DFT results

| crystal | space group | case | theory | mean atomic volume [Å3/atom] | expt. |
|---|---|---|---|---|---|
| Ga4AlP2As3 | Imm2, no. 44 | - | PBEsol | 22 | - |
| Ga3Se2 | R-3m, no. 166 | - | PBEsol | 20 | - |
| C3H20N4O10 | Fmm2, no. 42 | - | r2SCAN+D3(BJ) | 8 | volume = 8.10 Å³/atom (diffraction) |
| MgHf2Ni9 | P4/mmm, no. 123 | - | PET-OMat-S (machine-learned potential) | 13 | - |
| TaC | Cmcm | - | PBEsol | 12 | TaC (Fm-3m): volume = 11.04 Å³/atom (diffraction) |
| TaNb2Co8Al | R3m, no. 160 | opposite spins on successive (11-20) layers | PBEsol | 12 | - |
| Nb2TaW6 | C2/m | - | HSE12 | 16 | - |
| VCrP | P-31m | - | HSE06 | 14 | - |